Crystal  Symmetry  experimental value  Method  Result
PbHfS3  Pnma, #62  volume 23.40 Å³/atom (diffraction)  PET-OMAD-S+D3(BJ) (machine-learned potential)  volume 21 Å³ per atom
ordered CdSe0.2Te0.8  R3m, #160  -  bond-order (force field)  Voigt–Reuss–Hill shear modulus 16.80 GPa; modulus of elasticity (Hill average) 44.11 GPa; elastic constant C11 64.00 GPa; elastic constant C12 28.71 GPa; elastic constant C13 25.38 GPa; elastic constant C33 66.88 GPa